First-principles data

Q: What does DFT (PBEsol) give for ZnPdO2 in R-3m?
A: The density of states within about 0.2 eV of the Fermi energy is 0.671 states/eV per atom and the mean magnitude of the group velocity on the Fermi surface is 3.788 10⁵ m/s.

Task: estimate the B3LYP result for lutetium pyrosilicate in Fd-3m (keeping the Sc2Si2O7 lattice).
Answer: theoretical direct band gap 7.668 eV
When unstrained Lu2Si2O7 (C2/m) is measured, the optical gap is 7.15 eV (10 K, exciton peak in synchrotron VUV luminescence excitation).

Q: What does SevenNet-0 (machine-learned potential) give for Sr2IrCoSi2 in P-4m2 (remark: doubtful: it relaxed to a cell whose proportions differ from the given one's by over 8%)?
A: The V/N is 22.5 Å³ per atom.

Task: estimate the rigid-ion Morse (force field) result for calcium scandate in Pnma.
Answer: V/N 11.8 Å³ per atom
In the lab, it shows a volume of 12.20 Å³/atom (diffraction).

Q: What does MACE-MPA-0 (machine-learned potential) give for HgB2GeO6 in R-3?
A: The bulk modulus is 128 GPa.

Q: What does PBEsol+DMFT give for Fe3Ba2O5 in Immm?
A: The largest paramagnetic-state d-shell local moment at long times is 3.864 μ_B and the max. d-shell μ_inst is 3.906 μ_B.

Q: What does DFT (PBEsol) give for LuIn2BiTe4 in P2/m?
A: The lowest zone-centre optic mode frequency (negative when imaginary) is 24.66 1/cm.

Task: estimate the DFT (r2SCAN) result for Ga4N3P in R3m (at 4 GPa).
Answer: V/N 13.0 Å³ per atom

Q: What does hybrid DFT (HSE06) give for TiPb2O4 in I4/mmm (3 GPa)?
A: The theoretical direct band gap is 2.667 eV.

Q: What does rVV10 give for Fe2TiHf3 in Amm2 (keeping the Hf3TiRu2 lattice)?
A: The magnetic moment per atom is 0.17 μB per atom.

Task: estimate the rev-vdW-DF2 result for Al2Cd2S2Se3 in P-3m1.
Answer: CBM effective mass 0.14 m₀

Q: What does TM give for Co2NiGa in P4/mmm (spins parallel)?
A: The density of states within about 0.4 eV of the Fermi energy is 0.971 states/eV per atom, the spin polarisation near the Fermi level is -67.55 % and the maximum atom-resolved spin moment is 1.510 μ_B.

Q: What does DFT (r2SCAN) give for Ag2Pd5As in I4/mmm ((110) biaxial strain, ε = -0.75%)?
A: The out-of-plane strain ε⊥ for the (110) orientation is 1.277 %.

Q: What does PET-OMat-S (machine-learned potential) give for Pb2CdSnTe4 in Cccm (-1.6% uniaxial strain along [100])?
A: The elastic strain energy is 1.075 meV/atom and the longitudinal stress in uniaxial tension (+) or compression (−) is -0.645 GPa.

Q: What does r2SCAN+D3(BJ) give for selenium disulfide in R-3m?
A: The V/N is 21.3 Å³ per atom.

Q: What does hybrid DFT (HSE06) give for cerium vanadate in I4_1/a (remark: doubtful: it includes the strain energy of another functional's geometry)?
A: The formation energy per atom is -3.19 eV per atom.

Q: What does PET-OMAD-S (machine-learned potential) give for Hg3MgTeSe3 in Cm?
A: The formation energy per atom is -0.40 eV per atom.

Task: estimate the PBE0 result for GeTeF6 in R-3 (15 GPa).
Answer: theoretical electronic band gap 3.93 eV

Q: What does SOGGA11 give for Ga3Co4V in P4/mmm?
A: The V/N is 12.6 Å³ per atom.

Q: What does DFT (r2SCAN) give for Cs2AuBi in Cmcm?
A: The CBM effective mass is 0.23 m₀.

Q: What does DFT-LDA give for Zr2Hf2C2SeS in P-6m2 (P-6m2 ordering, 37% unlike pairs) (remark: doubtful: it includes the strain energy of another functional's geometry)?
A: The energy per atom referenced to the P-6m2-ordered phase with 32% unlike pairs is 1.444 meV/atom.

Q: What does DFT (PBEsol) give for TaMg3Se4 in Cmmm?
A: The formation energy per atom is -0.82 eV per atom.

Task: estimate the hybrid DFT (HSE06) result for SnCuPd2 in P4/mmm.
Answer: formation energy per atom -0.48 eV per atom

Q: What does HSE06+BSE give for CsBrI6 in R-3m?
A: The lowest direct exciton binding energy is 0.670 eV, the lowest bright exciton energy is 1.544 eV and the threshold energy for strong absorption (10 per micrometer) is 1.485 eV.